PET-MAD-S 1.6 (machine-learned potential) predicts that antimony substituting for arsenic (SbAs) in orthorhombic Ga$_4$NPAs$_2$ (space group Amm2, #38) (1 out of 8) has a substitutional energy of 1.04 eV.

r2SCAN+SOC predicts that wolframite indium niobate has an atomic volume of 12.1 Å³/atom. As measured, it has a volume of 11.96 Å³/atom (diffraction).